Ga2AlPAs2 in I-4m2 | PBEsol | mean electron effective mass 0.08 electron masses
ε-ZrH<sub>2</sub>, at 15 GPa | PBEsol (remark: without LO-TO splitting) | highest zone-center phonon frequency 1407 cm⁻¹
CdS in Cmc21 | PBEsol | volume 24.8 Å³ per atom [experiment: CdS (F-43m): volume = 24.81 Å³/atom (diffraction)]
tetragonal YC2 in I4/mmm, -2% uniaxial strain along [001] | PBEsol (remark: without LO-TO splitting) | highest zone-center phonon frequency 1688 cm⁻¹
D022 NbAl<sub>3</sub> in I4/mmm, #139 | PBEsol+SOC | density of states within about 0.2 eV of the Fermi level 0.161 states/eV per atom | mean Fermi velocity 2.860 10⁵ m/s
3C-SiC in F-43m, +1% uniaxial strain along [110] | Vashishta (force field) | energy relative to the unstrained cell 1.059 meV/atom | uniaxial stress, positive in tension 3.263 GPa
Zn<sub>2</sub>TeSe in P-4m2, #115 | PET-OMAD-S (machine-learned potential) | volume 25.1 Å³ per atom
rocksalt YSe | SCAN | formation energy -1.99 eV per atom